PBEsol on HSE06 bands + SOC predicts that orthorhombic ordered Sc0.25Ga0.5Al0.25N (Amm2) (+1.5% axial strain in the [100] direction) has an isotropically averaged electron mobility μe at 300 K of 1059 cm² V⁻¹ s⁻¹, a longitudinal electron mobility (parallel to stress, 300 K) of 1182 cm² V⁻¹ s⁻¹, an average electron mobility perpendicular to the stress at 300 K of 997.2 cm² V⁻¹ s⁻¹, a μp at 300 K (isotropic average) of 34.61 cm² V⁻¹ s⁻¹, a longitudinal hole mobility μh (along the stress, T = 300 K) of 12.56 cm² V⁻¹ s⁻¹ and a 300 K mobility of holes averaged over directions perpendicular to the stress of 45.64 cm² V⁻¹ s⁻¹.

PBEsol on HSE06 bands + SOC gives CaMg2S3 (P-3m1) an isotropically averaged electron mobility μe at 300 K of 65.19 cm² V⁻¹ s⁻¹, a basal-plane electron mobility at 300 K of 65.30 cm² V⁻¹ s⁻¹ and a μe,∥c (300 K) of 64.97 cm² V⁻¹ s⁻¹.

PBEsol on HSE06 bands + SOC predicts that trigonal Zn3S2Te (P3m1) (ε_biax = -1.5% in the (0001) plane) has an isotropically averaged electron mobility μe at 300 K of 451.0 cm² V⁻¹ s⁻¹, a mean mobility of electrons parallel to the strained plane at T = 300 K of 426.5 cm² V⁻¹ s⁻¹, a 300 K electron mobility, perpendicular to the plane of strain of 499.9 cm² V⁻¹ s⁻¹, a μp at 300 K (isotropic average) of 115.4 cm² V⁻¹ s⁻¹, an average μh in the strain plane at 300 K of 172.2 cm² V⁻¹ s⁻¹ and an out-of-plane hole mobility at 300 K (normal to the strain plane) of 1.778 cm² V⁻¹ s⁻¹.

PBEsol on HSE06 bands + SOC predicts that rhombohedral GaBAs2 (R3m) (ε_biax = +1% in the (10-10) plane) (remark: doubtful: the result may have an error that comes from the set-up or the analysis) has an isotropically averaged electron mobility μe at 300 K of 296.3 cm² V⁻¹ s⁻¹, a mean mobility of electrons parallel to the strained plane at T = 300 K of 341.2 cm² V⁻¹ s⁻¹, a 300 K electron mobility, perpendicular to the plane of strain of 206.7 cm² V⁻¹ s⁻¹, a μp at 300 K (isotropic average) of 764.5 cm² V⁻¹ s⁻¹, an average μh in the strain plane at 300 K of 512.4 cm² V⁻¹ s⁻¹ and an out-of-plane hole mobility at 300 K (normal to the strain plane) of 1269 cm² V⁻¹ s⁻¹.

PBEsol on HSE06 bands + SOC predicts that Ge2Si (I-4m2) has an isotropically averaged electron mobility μe at 300 K of 904.7 cm² V⁻¹ s⁻¹, a basal-plane electron mobility at 300 K of 1065 cm² V⁻¹ s⁻¹, a μe,∥c (300 K) of 584.0 cm² V⁻¹ s⁻¹, a μp at 300 K (isotropic average) of 1861 cm² V⁻¹ s⁻¹, a hole mobility perpendicular to the c axis at 300 K of 1861 cm² V⁻¹ s⁻¹ and a hole mobility along the c axis at 300 K of 1859 cm² V⁻¹ s⁻¹.

PBEsol on HSE06 bands + SOC gives tetragonal AlBP2 (P-4m2) (-1.5% axial strain in the [110] direction) an isotropically averaged electron mobility μe at 300 K of 671.6 cm² V⁻¹ s⁻¹, an average electron mobility perpendicular to the stress at 300 K of 807.3 cm² V⁻¹ s⁻¹, a μp at 300 K (isotropic average) of 704.5 cm² V⁻¹ s⁻¹ and a longitudinal hole mobility μh (along the stress, T = 300 K) of 724.4 cm² V⁻¹ s⁻¹.

PBEsol on HSE06 bands + SOC gives tetragonal SnSi2 (I41/amd) (ε_biax = +0.8% in the (110) plane) (remark: doubtful) an isotropically averaged electron mobility μe at 300 K of 1913 cm² V⁻¹ s⁻¹ and a mean mobility of electrons parallel to the strained plane at T = 300 K of 1729 cm² V⁻¹ s⁻¹.

PBEsol on HSE06 bands + SOC predicts that rhombohedral NaBiSe2 (R3m) has an isotropically averaged electron mobility μe at 300 K of 120.4 cm² V⁻¹ s⁻¹, a basal-plane electron mobility at 300 K of 159.2 cm² V⁻¹ s⁻¹, a μe,∥c (300 K) of 42.86 cm² V⁻¹ s⁻¹, a μp at 300 K (isotropic average) of 16.39 cm² V⁻¹ s⁻¹, a hole mobility perpendicular to the c axis at 300 K of 16.75 cm² V⁻¹ s⁻¹ and a hole mobility along the c axis at 300 K of 15.68 cm² V⁻¹ s⁻¹.

PBEsol on HSE06 bands + SOC predicts that hexagonal molybdenum ditelluride (+0.5% axial strain in the [11-20] direction) (remark: doubtful) has an isotropically averaged electron mobility μe at 300 K of 142.2 cm² V⁻¹ s⁻¹.

PBEsol on HSE06 bands + SOC predicts that cubic aluminum nitride (F-43m) (pressure: 8 GPa) has an isotropically averaged electron mobility μe at 300 K of 574.1 cm² V⁻¹ s⁻¹ and a μp at 300 K (isotropic average) of 25.26 cm² V⁻¹ s⁻¹. Measurements on AlN (P63mc) at ambient pressure find an electron mobility of 426 cm²/(V s) and a hole mobility of 14 cm²/(V s) (298 K).

PBEsol on HSE06 bands + SOC gives rhombohedral BeZnS2 (R3m) (ε_biax = +1.6% in the (0001) plane) (remark: doubtful) an isotropically averaged electron mobility μe at 300 K of 140.9 cm² V⁻¹ s⁻¹, a mean mobility of electrons parallel to the strained plane at T = 300 K of 136.5 cm² V⁻¹ s⁻¹, a 300 K electron mobility, perpendicular to the plane of strain of 149.8 cm² V⁻¹ s⁻¹, a μp at 300 K (isotropic average) of 55.34 cm² V⁻¹ s⁻¹, an average μh in the strain plane at 300 K of 68.14 cm² V⁻¹ s⁻¹ and an out-of-plane hole mobility at 300 K (normal to the strain plane) of 29.75 cm² V⁻¹ s⁻¹.

PBEsol on HSE06 bands + SOC predicts that trigonal TiSi2C3 (P3m1) (pressure: 5 GPa) (remark: doubtful) has an isotropically averaged electron mobility μe at 300 K of 119.9 cm² V⁻¹ s⁻¹, a basal-plane electron mobility at 300 K of 178.9 cm² V⁻¹ s⁻¹, a μe,∥c (300 K) of 1.912 cm² V⁻¹ s⁻¹ and a hole mobility perpendicular to the c axis at 300 K of 125.2 cm² V⁻¹ s⁻¹.

PBEsol on HSE06 bands + SOC predicts that orthorhombic ordered In0.25Ga0.75N (Pmm2) (pressure: 16 GPa) has an isotropically averaged electron mobility μe at 300 K of 1352 cm² V⁻¹ s⁻¹ and a μp at 300 K (isotropic average) of 70.47 cm² V⁻¹ s⁻¹.

PBEsol on HSE06 bands + SOC predicts that tetragonal magnesium boron nitride (P4/mmm) (-1% axial strain in the [001] direction) has an isotropically averaged electron mobility μe at 300 K of 177.8 cm² V⁻¹ s⁻¹, a longitudinal electron mobility (parallel to stress, 300 K) of 102.4 cm² V⁻¹ s⁻¹ and an average electron mobility perpendicular to the stress at 300 K of 215.5 cm² V⁻¹ s⁻¹.

PBEsol on HSE06 bands + SOC gives chalcopyrite ZnSiP2 (I-42d) (+1% biaxial strain in the (100) plane) an isotropically averaged electron mobility μe at 300 K of 537.2 cm² V⁻¹ s⁻¹, a mean mobility of electrons parallel to the strained plane at T = 300 K of 647.3 cm² V⁻¹ s⁻¹ and a 300 K electron mobility, perpendicular to the plane of strain of 317.0 cm² V⁻¹ s⁻¹. As measured, unstrained ZnSiP2 (chalcopyrite, I-42d) has an electron mobility of 100 cm²/(V s).

PBEsol on HSE06 bands + SOC gives trigonal YAlN2 (P3m1) an isotropically averaged electron mobility μe at 300 K of 377.2 cm² V⁻¹ s⁻¹, a basal-plane electron mobility at 300 K of 415.0 cm² V⁻¹ s⁻¹, a μe,∥c (300 K) of 301.5 cm² V⁻¹ s⁻¹, a longitudinal electron mobility (parallel to stress, 300 K) of 415.0 cm² V⁻¹ s⁻¹ and an average electron mobility perpendicular to the stress at 300 K of 358.3 cm² V⁻¹ s⁻¹.

PBEsol on HSE06 bands + SOC gives monoclinic ordered Sc0.5In0.5YN2 (C2/m) an isotropically averaged electron mobility μe at 300 K of 277.9 cm² V⁻¹ s⁻¹ and a μp at 300 K (isotropic average) of 76.70 cm² V⁻¹ s⁻¹.

PBEsol on HSE06 bands + SOC gives trigonal Ga2AlP2As (P3m1) an isotropically averaged electron mobility μe at 300 K of 277.7 cm² V⁻¹ s⁻¹, a basal-plane electron mobility at 300 K of 276.8 cm² V⁻¹ s⁻¹, a μe,∥c (300 K) of 279.4 cm² V⁻¹ s⁻¹, a mean mobility of electrons parallel to the strained plane at T = 300 K of 276.8 cm² V⁻¹ s⁻¹, a 300 K electron mobility, perpendicular to the plane of strain of 279.4 cm² V⁻¹ s⁻¹ and a μp at 300 K (isotropic average) of 253.5 cm² V⁻¹ s⁻¹.

PBEsol on HSE06 bands + SOC gives rhombohedral Ba2PtSe (R-3m) an isotropically averaged electron mobility μe at 300 K of 71.65 cm² V⁻¹ s⁻¹, a basal-plane electron mobility at 300 K of 70.69 cm² V⁻¹ s⁻¹, a μe,∥c (300 K) of 73.57 cm² V⁻¹ s⁻¹, a μp at 300 K (isotropic average) of 43.03 cm² V⁻¹ s⁻¹, a hole mobility perpendicular to the c axis at 300 K of 32.81 cm² V⁻¹ s⁻¹ and a hole mobility along the c axis at 300 K of 63.46 cm² V⁻¹ s⁻¹.

PBEsol on HSE06 bands + SOC predicts that Mg3NSb (Pm-3m) has an isotropically averaged electron mobility μe at 300 K of 430.5 cm² V⁻¹ s⁻¹ and a μp at 300 K (isotropic average) of 226.7 cm² V⁻¹ s⁻¹.

PBEsol on HSE06 bands + SOC predicts that rock-salt MgSe (Fm-3m) has an isotropically averaged electron mobility μe at 300 K of 140.8 cm² V⁻¹ s⁻¹, a longitudinal electron mobility (parallel to stress, 300 K) of 140.8 cm² V⁻¹ s⁻¹, an average electron mobility perpendicular to the stress at 300 K of 140.8 cm² V⁻¹ s⁻¹, a μp at 300 K (isotropic average) of 22.79 cm² V⁻¹ s⁻¹, a longitudinal hole mobility μh (along the stress, T = 300 K) of 22.79 cm² V⁻¹ s⁻¹ and a 300 K mobility of holes averaged over directions perpendicular to the stress of 22.79 cm² V⁻¹ s⁻¹.

PBEsol on HSE06 bands + SOC predicts that rhombohedral ordered Sc0.5Ga0.5N (R-3m) (+2.4% axial strain in the [11-20] direction) (remark: doubtful: the k-mesh, or the interpolation on it, may be too coarse) has an isotropically averaged electron mobility μe at 300 K of 189.0 cm² V⁻¹ s⁻¹, a longitudinal electron mobility (parallel to stress, 300 K) of 185.3 cm² V⁻¹ s⁻¹, an average electron mobility perpendicular to the stress at 300 K of 190.8 cm² V⁻¹ s⁻¹, a μp at 300 K (isotropic average) of 75.45 cm² V⁻¹ s⁻¹, a longitudinal hole mobility μh (along the stress, T = 300 K) of 30.43 cm² V⁻¹ s⁻¹ and a 300 K mobility of holes averaged over directions perpendicular to the stress of 97.95 cm² V⁻¹ s⁻¹.

PBEsol on HSE06 bands + SOC predicts that hexagonal CaMoN2 (P63/mmc) has an isotropically averaged electron mobility μe at 300 K of 164.2 cm² V⁻¹ s⁻¹, a basal-plane electron mobility at 300 K of 245.6 cm² V⁻¹ s⁻¹, a μe,∥c (300 K) of 1.643 cm² V⁻¹ s⁻¹, a μp at 300 K (isotropic average) of 812.9 cm² V⁻¹ s⁻¹, a hole mobility perpendicular to the c axis at 300 K of 1075 cm² V⁻¹ s⁻¹ and a hole mobility along the c axis at 300 K of 289.3 cm² V⁻¹ s⁻¹.

PBEsol on HSE06 bands + SOC predicts that rhombohedral MgZrN2 (R-3m) has an isotropically averaged electron mobility μe at 300 K of 281.8 cm² V⁻¹ s⁻¹, a basal-plane electron mobility at 300 K of 286.9 cm² V⁻¹ s⁻¹, a μe,∥c (300 K) of 271.4 cm² V⁻¹ s⁻¹, a mean mobility of electrons parallel to the strained plane at T = 300 K of 286.9 cm² V⁻¹ s⁻¹ and a 300 K electron mobility, perpendicular to the plane of strain of 271.4 cm² V⁻¹ s⁻¹.

PBEsol on HSE06 bands + SOC predicts that rhombohedral GaBP2 (R3m) (+1.5% axial strain in the [1-100] direction) has an isotropically averaged electron mobility μe at 300 K of 530.0 cm² V⁻¹ s⁻¹, a longitudinal electron mobility (parallel to stress, 300 K) of 613.5 cm² V⁻¹ s⁻¹, an average electron mobility perpendicular to the stress at 300 K of 488.3 cm² V⁻¹ s⁻¹, a μp at 300 K (isotropic average) of 769.1 cm² V⁻¹ s⁻¹ and a longitudinal hole mobility μh (along the stress, T = 300 K) of 556.7 cm² V⁻¹ s⁻¹.

PBEsol on HSE06 bands + SOC gives tetragonal ordered In0.5Ga0.5N (P-4m2) (ε_biax = -2% in the (100) plane) an isotropically averaged electron mobility μe at 300 K of 2811 cm² V⁻¹ s⁻¹, a mean mobility of electrons parallel to the strained plane at T = 300 K of 2661 cm² V⁻¹ s⁻¹, a 300 K electron mobility, perpendicular to the plane of strain of 3112 cm² V⁻¹ s⁻¹, a μp at 300 K (isotropic average) of 198.5 cm² V⁻¹ s⁻¹, an average μh in the strain plane at 300 K of 280.1 cm² V⁻¹ s⁻¹ and an out-of-plane hole mobility at 300 K (normal to the strain plane) of 35.45 cm² V⁻¹ s⁻¹.

PBEsol on HSE06 bands + SOC predicts that trigonal SrSn2Te3 (P-3m1) has an isotropically averaged electron mobility μe at 300 K of 210.6 cm² V⁻¹ s⁻¹, a basal-plane electron mobility at 300 K of 272.6 cm² V⁻¹ s⁻¹, a μe,∥c (300 K) of 86.66 cm² V⁻¹ s⁻¹, a μp at 300 K (isotropic average) of 228.4 cm² V⁻¹ s⁻¹, a hole mobility perpendicular to the c axis at 300 K of 278.1 cm² V⁻¹ s⁻¹ and a hole mobility along the c axis at 300 K of 129.0 cm² V⁻¹ s⁻¹.

PBEsol on HSE06 bands + SOC gives hexagonal tellurium trioxide (P6322) an isotropically averaged electron mobility μe at 300 K of 345.9 cm² V⁻¹ s⁻¹, a basal-plane electron mobility at 300 K of 355.1 cm² V⁻¹ s⁻¹ and a μe,∥c (300 K) of 327.3 cm² V⁻¹ s⁻¹.

PBEsol on HSE06 bands + SOC predicts that wurtzite ZnTe (P63mc) has an isotropically averaged electron mobility μe at 300 K of 1196 cm² V⁻¹ s⁻¹, a basal-plane electron mobility at 300 K of 1121 cm² V⁻¹ s⁻¹, a μe,∥c (300 K) of 1345 cm² V⁻¹ s⁻¹, a μp at 300 K (isotropic average) of 150.7 cm² V⁻¹ s⁻¹, a hole mobility perpendicular to the c axis at 300 K of 180.3 cm² V⁻¹ s⁻¹ and a hole mobility along the c axis at 300 K of 91.65 cm² V⁻¹ s⁻¹. Experiment gives ZnTe (F-43m) an electron mobility of 340 cm²/(V s) (298 K), an electron mobility of 330 cm²/(V s) (300 K, highest reported) and a hole mobility of 100 cm²/(V s) (298 K). Experiment gives ZnTe (phase not stated) a hole mobility of 102 cm²/(V s) (2e+14 carriers per cm³, p-type, open-tube vapour phase growth with HCl). Experiment gives ZnTe (zincblende, F-43m) an electron mobility of 340 cm²/(V s) (300 K).

PBEsol on HSE06 bands + SOC gives 2H-aluminum phosphide (ε_biax = -1% in the (0001) plane) an isotropically averaged electron mobility μe at 300 K of 260.4 cm² V⁻¹ s⁻¹, a mean mobility of electrons parallel to the strained plane at T = 300 K of 315.2 cm² V⁻¹ s⁻¹, a 300 K electron mobility, perpendicular to the plane of strain of 150.9 cm² V⁻¹ s⁻¹, a μp at 300 K (isotropic average) of 118.1 cm² V⁻¹ s⁻¹, an average μh in the strain plane at 300 K of 134.7 cm² V⁻¹ s⁻¹ and an out-of-plane hole mobility at 300 K (normal to the strain plane) of 85.02 cm² V⁻¹ s⁻¹. Experimentally, unstrained AlP (zincblende, F-43m) has an electron mobility of 80 cm²/(V s) (300 K, intrinsic).

PBEsol on HSE06 bands + SOC predicts that trigonal BaBe2P2 (P-3m1) has an isotropically averaged electron mobility μe at 300 K of 118.8 cm² V⁻¹ s⁻¹, a basal-plane electron mobility at 300 K of 129.0 cm² V⁻¹ s⁻¹, a μe,∥c (300 K) of 98.28 cm² V⁻¹ s⁻¹, a μp at 300 K (isotropic average) of 120.4 cm² V⁻¹ s⁻¹, a hole mobility perpendicular to the c axis at 300 K of 140.0 cm² V⁻¹ s⁻¹ and a hole mobility along the c axis at 300 K of 81.24 cm² V⁻¹ s⁻¹.

PBEsol on HSE06 bands + SOC predicts that trigonal MgZn2O3 (P-3m1) has an isotropically averaged electron mobility μe at 300 K of 265.0 cm² V⁻¹ s⁻¹, a basal-plane electron mobility at 300 K of 258.3 cm² V⁻¹ s⁻¹ and a μe,∥c (300 K) of 278.3 cm² V⁻¹ s⁻¹.